DFT results

GGA-PBEsol run on Ti₂Pd₃ intermetallic in #63 finished: average volume per atom = 15.1 Å3/atom; vs experimental value: volume = 15.33 Å³/atom (diffraction)